First-principles data

formula, space group, case, functional, remark, result, lab value
monoclinic LuO2, "C2/m, no. 12", "(010) slab, 3.6 Å film", HSE, -, nearest-neighbor distance averaged over all atoms 1.860 angstrom; separation of the film's two opposite outermost atomic planes 1.968 angstrom; minimum distance between any two atoms 1.453 angstrom, -
rhombohedral Pb3CdS2Se2, "R-3m, no. 166", -, r2SCAN+rVV10, -, directionally averaged hole effective mass (harmonic mean) 0.331 m_e, -
GdHg, Pm-3m, "(110) surface, 7.8 Å film", HSE, -, electron work function 3.5 eV, -
trigonal ZrNb3Al2C2, "P3m1, no. 156", "(11-20) slab, 7.8 Å film", HSE, -, density of states within about 0.2 eV of the Fermi energy 0.387 states/eV per atom, -
tetragonal CaZn6Ge2, "P4/mmm, no. 123", -, HSE, -, density of states within about 0.4 eV of the Fermi energy 0.218 states/eV per atom, -
IrSnSe4, C2/m, "sheet, 4 layers", optB86b-vdW, -, electron work function 5.8 eV, -
In3GaAs4, Cm, "Al substituting for Ga (site 1 of 2), 1 in 6", HISS, -, calculated largest energy gap near the Fermi level 0.823 eV; calculated E_gap (HOMO-LUMO) 0.823 eV, "undoped In3GaAs4 (alloy, F-43m): band gap 0.57 eV (13 K, photoluminescence)"
stannite Cu2HgSnSe4, "I-42m, no. 121", "Mn_Cu defect, 1 in 8", PET-OMat-S (machine-learned potential), -, substitution energy E_sub -0.1 eV, -
hexagonal Zr3In, "P6_3/mmc, no. 194", -, LDA, -, calculated energy band gap 0.0 eV, -
Zr2TiS6, -, "neutral Vac_S defect (next to 2 Ti and 1 Zr) in a sheet, 27-atom cell", GGA-PBEsol, -, total spin magnetic moment of the cell 2 μB; largest single-site spin moment (m_max) 0.470 μB, -
Ca2VO4, Pbam, "(010) surface, 13.7 Å film", r²SCAN, -, electron affinity (EA) 1.8 eV, -
Co4ZnGa3, R-3m, "(11-20) surface, 6.0 Å film", HSE, -, calculated energy band gap 0.0 eV, -
trigonal TiPt4S3Se7, "P3m1, no. 156", "neutral Se_S defect (site 3 of 3), 45-atom cell, from the pure elements", MACE-MPA-0 (machine-learned potential), doubtful: it includes the strain energy of another functional's geometry, formation energy -0.1 eV, -
NaLiCa2Tl2Sn2, P-4m2, -, PET-MAD-S 1.6 (machine-learned potential), -, enthalpy of mixing ΔH_mix from the F-43m end members NaCaTlSn and LiCaTlSn -1.294 meV atom⁻¹, -
Zr3S2Se4, P3m1, -, rVV10, -, bulk modulus B 37 GPa, -
orthorhombic CoPTe, "Pca2_1, no. 29", "(010) slab, 17.4 Å film", WC, -, electron affinity (EA) 4.6 eV, -
tetragonal Nb3B2, "P4/mbm, no. 127", "Sn_Nb defect (6-fold site), 1 in 18", vdW-DF3-opt2, -, substitution energy E_sub 4.0 eV, -
monoclinic Pt3Cu4, "C2/m, no. 12", "(001) slab, 12.2 Å film", GGA-PBEsol, -, electron work function 4.9 eV, -
TaMo2C, -, "thin film exposing the (11-20) face, about 8 Å thick (on the ordered crystal's own axes), with Cr for the outermost Mo", GGA-PBEsol, -, density of states within about 0.2 eV of the Fermi energy 0.751 states/eV per atom; spin polarization P close to the Fermi level 32.48 %; largest single-site spin moment (m_max) 1.702 μB, -
KNa2Ag3P2, R-3m, "Cd substituting for Ag, 1 in 12", LDA, -, calculated largest energy gap near the Fermi level 0.406 eV; calculated E_gap (HOMO-LUMO) 0.000 eV, -
tetragonal Pt5Pd, "P4/mmm, no. 123", "neutral Vac_Pt defect (site 3 of 3), 24-atom cell", r²SCAN, -, mean radial displacement of the defect's first coordination shell (positive outward) -0.041 angstrom; max. displacement of host atoms 0.071 angstrom, -
rhombohedral Ca2PtSi, "R3m, no. 160", "neutral Vac_Si defect, 28-atom cell", r²SCAN, -, mean radial displacement of the defect's first coordination shell (positive outward) 0.182 angstrom; max. displacement of host atoms 0.183 angstrom, -
orthorhombic Ba4Zn3AgPb4, "Imm2, no. 44", -, SevenNet-l3i5 (machine-learned potential), -, V/N 34 A^3/atom, -
monoclinic In2Al3P3As2, "Cm, no. 8", "(010) slab, 8.1 Å film", SOGGA, -, IP 5.3 eV, -